Computed values

Crystal & Space group & System & Theory & Remark & Calculated lowest direct band-gap energy E_dir [eV] & measured \\
\hline
Ba1 O6 Pb1 Zr2 & Pmm2 & - & DFT-LDA & - & 3.563 & - \\
trimagnesium diphosphide & Pn-3m & - & rSCAN & - & 1.521 & Mg3P2 (Ia-3): band gap 1.6 eV (approximate value) \\
Al2 Ga1 In1 S6 & R3 & - & revTPSS & - & 2.095 & - \\
Li2NbSbO6 & R-3 & on the lattice of Li2NbBiO6 & HSE06@PBE & - & 4.292 & - \\
cadmium(II) telluride & - & - & r²SCAN & - & 1.175 & band gap 1.5 eV (sphalerite, at Γ) \\
SiO2 & P6222 & +2.4% biaxial strain in the (0001) plane, other dimensions held & GGA-PBEsol & - & 5.567 & unstrained SiO2 (P42/mnm): optical gap 8.75 eV (single crystal, 290 K, optical absorption threshold) \\
MgLa2WO6 & R-3 & - & r²SCAN & - & 0.415 & - \\
Cd2 Se3 Zn1 & I-4m2 & - & PBE0@PBE & - & 2.155 & Cd2 Se3 Zn1 (alloy, P63mc): band gap 1.99 eV (295 K, photoluminescence) \\
TiSn3S8 & R-3m & - & HSEsol & - & 1.326 & - \\
Ba1 Ca1 O6 Zr2 & Pm & - & DFT-LDA & - & 3.355 & - \\
PbH2GeO4 & I-42d & - & mBJ & - & 5.415 & - \\
As1 Ga5 In1 P5 & P3m1 & ε_[0001] = +1%, uniaxial & GGA-PBE & - & 0.641 & - \\
K1 La1 O6 Zr2 & I-42m & +2.4% (001) biaxial strain, out-of-plane dimension fixed & HSE06@PBE & - & 5.365 & - \\
wurtzite boron monophosphide & - & - & GW (G₀W₀@PBE) & - & 3.594 & BP (F-43m): smallest direct gap 4.25 eV (film, photo- and electroreflectance) \\
rutile titania & P42/mnm & - & HSE & - & 3.144 & smallest direct gap 3.2 eV (rutile) \\
Ge2 Se1 Sn2 Te3 & Pm & under biaxial strain of +1% in the (001) plane & r²SCAN+rVV10 & - & 0.716 & - \\
silver(I) iodide & Fm-3m & - & HSE & - & 3.697 & AgI (P63mc): band gap 2.8 eV \\
GeSi3 & Cm & +1.5% uniaxial strain along [100] & HSE06@PBE & - & 1.286 & - \\
As4 Au3 La3 & I-43d & - & HSE03 & - & 1.059 & - \\
Ga1 In3 Te4 & P3m1 & - & PBE0@PBE & - & 1.304 & - \\
Ge2SSe & - & sheet & GGA-PBEsol & doubtful: it relaxed to a cell whose proportions differ from the given one's by over 8% & 1.056 & - \\
cadmium(II) chloride & - & isolated sheet & GGA-PBEsol & - & 3.991 & - \\
Ge5 Si3 & P3m1 & ε_[0001] = -1.2%, uniaxial & GFN1-xTB (tight binding) & doubtful: the gap is so narrow that the bands may be crossed or inverted & 0.060 & - \\
K2 Nb1 O6 Ta1 & R3m & +4.5% (0001) biaxial strain, out-of-plane dimension fixed & RPBE & - & 2.834 & - \\